DFT results

In4CN3 in Pm-3m; GGA-PBEsol; bulk modulus 168 GPa
monoclinic VTiHf$_{2}$N$_{4}$ in P2/m; MACE-MPA-0 (machine-learned potential); bulk modulus 233 GPa
cubic scandium mononitride in Fm$\bar{3}$m, at the lattice parameters of InN; DFT-LDA; bulk modulus 123 GPa [lab value: ScN (Fm-3m): bulk modulus 221 GPa (powder, synchrotron XRD in a diamond anvil cell to 53.9 GPa)]
InPS4 in I-4; r2SCAN meta-GGA; bulk modulus 22 GPa
tetragonal NbTiZrN$_{3}$ in I4mm; PET-OMat-S (machine-learned potential); bulk modulus 247 GPa
tetragonal ZnMg$_{4}$O$_{5}$ in I4/mmm; MACE-MPA-0 (machine-learned potential); bulk modulus 153 GPa
monoclinic titanium orthosilicate in P2; rigid-ion Morse (force field); bulk modulus 18 GPa
cubic PbSnBa$_{6}$O$_{2}$ in Fm$\bar{3}$m; GGA-PBE; bulk modulus 36 GPa
trigonal Cd$_{2}$Hg$_{2}$S$_{3}$Se in P3m1; Stillinger-Weber (force field); bulk modulus 61 GPa
4H-silicon; GGA-PBEsol; bulk modulus 94 GPa [lab value: Si (diamond, Fd-3m): bulk modulus 97.88 GPa]
MoRu3 in Pm-3m; GGA-PBE; bulk modulus 303 GPa
matlockite PbFCl in P4/nmm; SevenNet-l3i5 (machine-learned potential); bulk modulus 40 GPa
wurtzite AlN in P63mc, on the lattice of GaN; revPBE+D3(BJ); bulk modulus 119 GPa [lab value: unstrained AlN (wurtzite, P63mc): bulk modulus 209.5 GPa (derived from measured elastic constants)]
RuPtGeSi in P21; PET-OMat-S (machine-learned potential); bulk modulus 104 GPa
α-germanium monosulfide; rVV10; bulk modulus 31 GPa [lab value: bulk modulus 40.7 GPa (alpha-SnS type)]
tetragonal InMn$_{2}$LiTe$_{4}$ in I$\bar{4}$2m; MACE-MPA-0 (machine-learned potential); bulk modulus 30 GPa
zinc-blende SiGe; vdW-DF-cx; bulk modulus 74 GPa
orthorhombic Fe$_{2}$Mn in Cmmm; MEAM (force field); bulk modulus 157 GPa
wurtzite GaP in P63mc; DFT-LDA; bulk modulus 90 GPa [lab value: GaP (F-43m): bulk modulus 89.3 GPa]
rhombohedral Al$_{2}$AsSb in R3m; optB88-vdW; bulk modulus 56 GPa
cubic BTO in Pm$\bar{3}$m, at the lattice parameters of SrTiO$_{3}$; BLYP; bulk modulus 209 GPa [lab value: unstrained BaTiO3 (cubic perovskite, Pm-3m): bulk modulus 200 GPa]
NbNH in Pmn21; SevenNet-0 (machine-learned potential); bulk modulus 177 GPa
hexagonal SnNaSb in P6$_{3}$mc; GGA-PBEsol; bulk modulus 24 GPa
orthorhombic Al$_{2}$Ta$_{3}$Nb$_{3}$ in Pmm2; PET-MAD-S 1.6 (machine-learned potential); bulk modulus 149 GPa
ScB3O6 in C2; MACE-MPA-0 (machine-learned potential); bulk modulus 91 GPa
Cs4InVP4 in I222; MACE-MPA-0 (machine-learned potential); bulk modulus 22 GPa
rhombohedral Cu$_{3}$AuO$_{2}$ in R$\bar{3}$m; SevenNet-l3i5 (machine-learned potential); bulk modulus 80 GPa
hexagonal TaBaS$_{3}$ in P6$_{3}$/mmc; r2SCAN meta-GGA; bulk modulus 54 GPa
Ga4AlSbAs4 in R3m; GFN1-xTB (tight binding); bulk modulus 57 GPa
face-centered cubic palladium; PET-OMAD-S (machine-learned potential); bulk modulus 206 GPa [lab value: bulk modulus 180.8 GPa (298 K, isothermal)]
orthorhombic NiTiGeSi in Pmn2$_{1}$; PET-OMat-S (machine-learned potential); bulk modulus 132 GPa
tetragonal AgLaSb$_{2}$ in P4/nmm; GGA-PBEsol; bulk modulus 71 GPa [lab value: bulk modulus 74 GPa (powder, synchrotron XRD in a diamond anvil cell)]